DFT results

formula, symmetry, case, functional, remark, result, measured
LaB2O4Cl, P-1, "Ge substituting for B (site 1 of 2), 1 in 8", HSE06@PBE, -, calculated largest gap near E_F 3.259 eV; calculated highest occupied to lowest unoccupied eigenvalue gap 1.649 eV; net μ_spin per cell 1 Bohr magnetons; highest spin magnetic moment among all atomic sites 0.218 Bohr magnetons, -
Li4SSe, R-3m, "As substituting for S, 25% As", HSE, -, calculated largest gap near E_F 1.768 eV; calculated highest occupied to lowest unoccupied eigenvalue gap 0.345 eV; net μ_spin per cell 1 Bohr magnetons; highest spin magnetic moment among all atomic sites 0.340 Bohr magnetons, -
CdZn3SSe3, R3m, -, HSE06@PBE, -, calculated largest gap near E_F 2.348 eV; calculated highest occupied to lowest unoccupied eigenvalue gap 2.348 eV, -
ordered Ga0.75Al0.25P, P3m1, "Si on the Ga site (Si_Ga) (site 2 of 3), 8.33% Si", r²SCAN, -, calculated largest gap near E_F 1.331 eV; calculated highest occupied to lowest unoccupied eigenvalue gap 0.000 eV, -
Rb3InS3, C2/m, "neutral vacant In site (Vac_In), 28-atom cell", HSE06@PBE, -, calculated largest gap near E_F 2.169 eV; calculated highest occupied to lowest unoccupied eigenvalue gap 1.012 eV; net μ_spin per cell 0.996 Bohr magnetons; highest spin magnetic moment among all atomic sites 0.209 Bohr magnetons, -
pyrochlore silver antimonate, -, "Mn on the Ag site (Mn_Ag), 1 in 8", HSE, "doubtful: the moment doesn't fit the electron count, so bands are partly filled on this k-mesh", calculated largest gap near E_F 1.357 eV; calculated highest occupied to lowest unoccupied eigenvalue gap 0.000 eV; net μ_spin per cell 5.484 Bohr magnetons; highest spin magnetic moment among all atomic sites 4.645 Bohr magnetons, "undoped AgSbO3 (Fd-3m): band gap = 2.3 eV (powder, spectroscopic ellipsometry)"
BaMg2Bi2, P-3m1, "Sn substituting for Bi, 1 in 12", GGA-PBE, -, calculated largest gap near E_F 0.627 eV; calculated highest occupied to lowest unoccupied eigenvalue gap 0.000 eV, -
YScTa2O8, P2, "W on the Ta site (W_Ta) (site 1 of 2), 1 in 4", HSE, -, calculated largest gap near E_F 3.127 eV; calculated highest occupied to lowest unoccupied eigenvalue gap 1.633 eV; net μ_spin per cell 1 Bohr magnetons; highest spin magnetic moment among all atomic sites 0.848 Bohr magnetons, -
Cd8S4Te3Se, P3m1, "P substituting for S (site 2 of 2), 25% P", RPBE, -, calculated largest gap near E_F 0.534 eV; calculated highest occupied to lowest unoccupied eigenvalue gap 0.000 eV, -
Al4Se3S, P3m1, -, r2SCAN+D3(BJ), -, calculated largest gap near E_F 1.511 eV; calculated highest occupied to lowest unoccupied eigenvalue gap 1.511 eV, -
ordered Sn0.25Ge0.25Si0.5O2, Cmm2, -, RPBE+D3, -, calculated largest gap near E_F 2.532 eV; calculated highest occupied to lowest unoccupied eigenvalue gap 2.532 eV, -
ordered Al1.5Ga0.5O3, R3, "neutral H interstitial (H_i), 40-atom cell", r²SCAN, -, calculated largest gap near E_F 4.687 eV; calculated highest occupied to lowest unoccupied eigenvalue gap 0.000 eV, "Al1.5Ga0.5O3 (alloy, R-3c): band gap = 7.88 eV (film, XPS energy-loss onset)"